DFT results

formula & space group & system & functional & remark & result & expt. \\
\hline
TiWAl2 & Pmmm & +6.75% shear strain between [001] and [010] & DFT (PBEsol) & - & average DOS within approximately ±0.2 eV of the Fermi level 0.526 states/eV per atom; Fermi-surface average of v$_F$ 4.128 10⁵ m/s; E$_{strain}$ 25.85 meV per atom; shearing stress 7.989 GPa & - \\
ordered Ga$_{0.25}$Al$_{0.75}$As & Amm2 & uniaxial [100] strain of -1.5% & DFT (PBEsol) & - & longest Ga bond length in the first coordination shell 2.455 angstrom; average transverse strain 0.376 % & - \\
6H-SiC & P63mc & - & r2SCAN meta-GGA & - & computed energy gap 2.42 eV & band gap 3.0 eV (6H, UV-Vis-NIR transmission) \\
Tl$_3$V$_4$O$_8$ & Pmmn & - & PBE+U & - & mean atomic volume 15.0 Å³/atom & - \\
IrRu$_2$HfO$_8$ & C2/m & - & PET-OMat-S (machine-learned potential) & - & B$_0$ 231 GPa & - \\
ordered Sn$_{0.2}$Ge$_{0.8}$Se & Cm & -3% equibiaxial strain in (001) & DFT-LDA & - & mean atomic volume 22.0 Å³/atom & - \\
NaNbS2 & P63/mmc & - & DFT (PBE) & - & elastic stiffness constant C$_{33}$ 125.2 GPa; elastic stiffness constant C$_{44}$ 40.71 GPa & - \\
TaWMo3Cu & R3m & - & r2SCAN meta-GGA & - & average DOS within approximately ±0.2 eV of the Fermi level 0.640 states/eV per atom & - \\
HfSn$_2$GeSi$_2$N$_8$ & Pm & - & PET-OMAD-S (machine-learned potential) & - & mean atomic volume 13.6 Å³/atom & - \\
SnSrS$_3$ & R3m & - & rev-vdW-DF2 & without LO-TO splitting & highest optical phonon frequency at Γ 273 cm-1 & - \\
germanium monosulfide (GeS) & R3m & -0.75% equibiaxial strain in (0001) & DFT-LDA & - & E$_{strain}$ 0.873 meV per atom; average in-plane stress (tensile positive) -0.933 GPa & - \\
rubidium aluminate (RbAlO$_2$) & Fd$\bar{3}$m & +1.6% equibiaxial strain in (111) & PET-OMAD-S (machine-learned potential) & - & E$_{strain}$ 5.330 meV per atom; average in-plane stress (tensile positive) 3.201 GPa & - \\
HfTiN & Pmn21 & - & MACE-MPA-0 (machine-learned potential) & - & mean atomic volume 13.9 Å³/atom & - \\
LiYSi2O6 & P4/mmm & at 4 GPa & PET-OMat-S (machine-learned potential) & - & B$_0$ 243 GPa & - \\
ordered W$_{0.25}$Mo$_{0.75}$S$_{0.25}$Se$_{1.75}$ & - & 2D sheet, biaxial strain ε$_∥$ = -1% & LAK & doubtful & electron affinity (EA) 3.98 eV & - \\
SnKSb & P6$_3$mc & - & PET-OMAD-S (machine-learned potential) & without LO-TO splitting & highest optical phonon frequency at Γ 169 cm-1 & - \\
alpha-sodium aluminate & R$\bar{3}$m & - & PBE+D3 & doubtful & directional harmonic mean hole mass ⟨1/m$_h$*⟩⁻¹ 1.032 m0 & - \\
Al$_2$CaC$_2$ & P2/m & - & DFT (PBE) & - & mean atomic volume 14.8 Å³/atom & - \\
ordered Mg$_{0.5}$Cd$_{0.5}$Te & P3m1 & +0.75% equibiaxial strain in (0001) & PBE+SOC & - & computed energy gap 1.24 eV & - \\
indium phosphate (InPO$_4$) & Pnma & - & PBE0@PBE & - & computed energy gap 5.64 eV & InPO4 (orthorhombic, Cmcm): band gap 4.5 eV \\
titanium orthosilicate (TiSiO$_4$) & Cmmm & - & DFT (PBEsol) & - & directional harmonic mean hole mass ⟨1/m$_h$*⟩⁻¹ 1.773 m0; arithmetic mean of the Voigt and Reuss shear moduli 149.6 GPa; Hill Young's modulus E$_H$ 375.9 GPa; Poisson's ratio (Voigt–Reuss–Hill average) 0.256; polycrystalline longitudinal sound velocity 10.36 km s⁻¹ & - \\
Nb$_2$HfN$_3$ & P2/m & at 10 gigapascals & WC & - & average DOS within approximately ±0.4 eV of the Fermi level 0.387 states/eV per atom & - \\
BaSrHfSnO6 & Pmmm & - & PET-OMAD-S (machine-learned potential) & - & mean atomic volume 13.9 Å³/atom & - \\
silicon diselenide (SiSe$_2$) & P3$_1$21 & - & PET-OMat-S+D3(BJ) (machine-learned potential) & - & energy difference ΔE with respect to the P6222 phase -189.3 meV per atom & - \\
InB$_2$N$_3$ & P3m1 & - & PET-OMat-S (machine-learned potential) & - & mean atomic volume 8.9 Å³/atom & - \\
LaLiGeP$_2$ & Pmmm & - & SCAN & doubtful & average DOS within approximately ±0.2 eV of the Fermi level 0.273 states/eV per atom & - \\
elpasolite dipotassium sodium hexafluoroaluminate & - & +2% equibiaxial strain in (111), other strain components zero & DFT (PBEsol) & doubtful & directional harmonic mean hole mass ⟨1/m$_h$*⟩⁻¹ 3.888 m0 & - \\
β-SnSe & Cmcm & - & rev-vdW-DF2 & - & computed lowest direct bandgap 0.312 eV & SnSe (orthorhombic (GeS-type, Pnma)): smallest direct gap 1.07 eV (single crystal, 20 K, photoreflectance) \\
ordered Cd$_{0.5}$Zn$_{0.5}$S$_{0.5}$Se$_{0.5}$ & Pmc2$_1$ & uniaxial [010] strain of +2.4% & r2SCAN meta-GGA & - & computed lowest direct bandgap 1.494 eV & Cd0.5Zn0.5S0.5Se0.5 (wurtzite, P63mc): band gap 2.45 eV (film, 300 K, optical transmission) \\
tungsten(VI) oxide (WO$_3$) & Pm$\bar{3}$m & - & RPBE & - & mean atomic volume 14.3 Å³/atom & WO3 (P21/c): volume 13.24 Å³/atom (diffraction) \\
FePd2Pt & Pmmm & - & r2SCAN meta-GGA & - & average DOS within approximately ±0.2 eV of the Fermi level 0.737 states/eV per atom; Fermi-surface average of v$_F$ 3.931 10⁵ m/s; spin polarization near the Fermi level -48.44 %; maximum site-projected spin moment 3.370 μB & - \\
PtPd$_3$Ge$_2$Si$_2$ & Pm & - & DFT-LDA & - & average DOS within approximately ±0.2 eV of the Fermi level 0.302 states/eV per atom & - \\